{"formula": "TaNi₅", "sg": "Cmmm, #65", "case": "-2.25% biaxial (001) strain at constant perpendicular cell length", "xc": "PET-OMat-S (machine-learned potential)", "energy relative to the unstrained cell [meV/atom]": 18.17, "mean in-plane stress, positive in tension [GPa]": -11.62}
{"formula": "KLuO2", "sg": "P63/mmc", "case": "+4.5% shear strain between [1-100] and [11-20]", "xc": "MACE-MPA-0 (machine-learned potential)", "energy relative to the unstrained cell [meV/atom]": 6.704, "shear stress [GPa]": 3.092}
{"formula": "KHg₂AlS₄", "sg": "I222, #23", "case": "external pressure of 1.5 GPa", "xc": "SevenNet-l3i5 (machine-learned potential)", "volume [Å³/atom]": 25.6}
{"formula": "CoBiS", "sg": "Pmn2₁, #31", "xc": "HSE", "remark": "doubtful", "computed band gap [eV]": 0.25}
{"formula": "AgTaW₂Mo₄", "sg": "P4/mmm, #123", "xc": "EAM (force field)", "shear modulus (Hill average) [GPa]": 105.4, "Young's modulus (Hill average) [GPa]": 276.4, "elastic constant C11 [GPa]": 388.1, "elastic constant C12 [GPa]": 164.1, "elastic constant C13 [GPa]": 178.9, "elastic constant C33 [GPa]": 370.8}
{"formula": "Ba₂Sr₂Ti₂Se₅S₃", "sg": "P1, #1", "xc": "r²SCAN", "volume [Å³/atom]": 29.6}
{"formula": "CaMgTl₂I₆", "sg": "Pm, #6", "xc": "DFT-LDA", "remark": "doubtful: it includes the strain energy of another functional's geometry", "formation energy [eV/atom]": -1.31}
{"formula": "CaZn₅O₆", "sg": "P31m, #157", "xc": "DFT-LDA", "mean electron effective mass [m_e]": 0.22}
{"formula": "L12 Pt3Ag", "sg": "Pm-3m", "case": "-1% uniaxial strain along [110]", "xc": "GGA-PBEsol", "remark": "doubtful", "density of states within about 0.2 eV of the Fermi level [states/eV per atom]": 0.908}
{"formula": "wurtzite boron monophosphide", "sg": "P6₃mc, #186", "xc": "HSE", "computed smallest direct gap [eV]": 3.659, "expt.": "BP (F-43m): smallest direct gap 4.25 eV (film, photo- and electroreflectance)"}
{"formula": "SrMg₂As₂", "sg": "I4/mmm, #139", "xc": "HSE06+BSE", "median energy of the optical transitions [eV]": 3.615}
{"formula": "Ti₂TaIr", "sg": "P4₂/mmc, #131", "xc": "GGA-PBEsol", "lowest optical phonon at the zone centre (negative if imaginary) [cm⁻¹]": 115.1, "resistivity from phonons at 300 K (in the basal plane) [μΩ cm]": 53.52, "resistivity from phonons at 300 K (along c) [μΩ cm]": 53.89, "electron-phonon coupling constant λ": 0.636, "electrons' mean free path at 300 K [nm]": 2.371}
{"formula": "MgYPtGe₂", "sg": "I4̄m2, #119", "xc": "HSE", "bulk modulus [GPa]": 106}
{"formula": "Na₂ZrCl₆ (sodium hexachlorozirconate(IV))", "sg": "R3̄, #148", "xc": "PET-OMAD-S+D3(BJ) (machine-learned potential)", "lowest optical phonon at the zone centre (negative if imaginary) [cm⁻¹]": 49.65}
{"formula": "Mn₃PdPt₂Ni₆", "sg": "C2/m, #12", "xc": "GGA-PBEsol", "density of states within about 0.4 eV of the Fermi level [states/eV per atom]": 1.071, "spin polarisation near the Fermi level [%]": 16.75, "shear modulus (Hill average) [GPa]": 101.4, "Young's modulus (Hill average) [GPa]": 261.8, "highest zone-centre vibration of the computed cell [cm⁻¹]": 280.0, "largest spin moment on one atom [μB]": 3.332}
{"formula": "MgPb₂I₆", "sg": "C2/m, #12", "xc": "PBEsol+D3(BJ)", "hole mass (harmonic mean over directions) [m_e]": 0.717}
{"formula": "anti-ThCr2Si2-type Er₂BiO₂", "xc": "HSE", "density of states within about 0.2 eV of the Fermi level [states/eV per atom]": 0.090, "spin polarisation near the Fermi level [%]": -0.11, "largest spin moment on one atom [μB]": 2.963}
{"formula": "PdNiSn₄", "sg": "P4/mmm, #123", "xc": "HSE", "remark": "without LO-TO splitting", "highest zone-center phonon frequency [cm-1]": 175}
{"formula": "Cu3Ni2", "sg": "C2/m", "xc": "HSE", "density of states within about 0.2 eV of the Fermi level [states/eV per atom]": 0.399}
{"formula": "ordered MgSe₀.₂₅Te₀.₇₅", "sg": "R3m, #160", "case": "biaxial ε∥ = -2.4%, (0001) plane", "xc": "r²SCAN", "remark": "without LO-TO splitting", "highest zone-center phonon frequency [cm-1]": 318}
{"formula": "LaNiGe", "sg": "I41md", "xc": "r²SCAN", "density of states within about 0.2 eV of the Fermi level [states/eV per atom]": 0.720, "Drude plasma energy (mean over directions) [eV]": 2.705, "Drude plasma energy (in the basal plane) [eV]": 2.906, "Drude plasma energy (along c) [eV]": 2.250, "resistivity times mean free path, ρλ (mean over directions) [10⁻¹⁶ Ω m²]": 22.56, "resistivity times mean free path, ρλ (in the basal plane) [10⁻¹⁶ Ω m²]": 19.01}
{"formula": "InSbS₃", "sg": "Cmc2₁, #36", "xc": "DFT-LDA", "mean electron effective mass [m_e]": 0.27}
{"formula": "Ba2AlNbO6", "sg": "Fm-3m", "xc": "r²SCAN", "lowest optical phonon at the zone centre (negative if imaginary) [cm⁻¹]": 139.5, "mean electronic relative permittivity": 4.530, "long-wavelength refractive index (mean over directions)": 2.128, "birefringence (extraordinary less ordinary index)": 0.000}
{"formula": "ordered Ta₀.₅Nb₀.₅N", "sg": "Pmma, #51", "xc": "GGA-PBEsol", "formation energy [eV/atom]": -1.29}